Calculated properties

Within PET-OMAD-S (machine-learned potential), rhombohedral InGa$_3$O$_6$ (R3, No. 146) is found to have an atomic volume of 10.4 Å³/atom.
Within LDA, tetragonal WSi2 (I4/mmm) (-2.4% biaxial strain in the (001) plane) is found to have an atomic volume of 12.6 Å³/atom. When unstrained WSi2 (I4/mmm) is measured, the volume is 13.48 Å³/atom (diffraction).
Within PBEsol, orthorhombic KLaZr$_2$O$_6$ (Pmm2, No. 25) is found to have an atomic volume of 13.9 Å³/atom.
CoPd5Ge2Si (Pm) was studied in PBE, where its atomic volume equals 14.8 Å³/atom.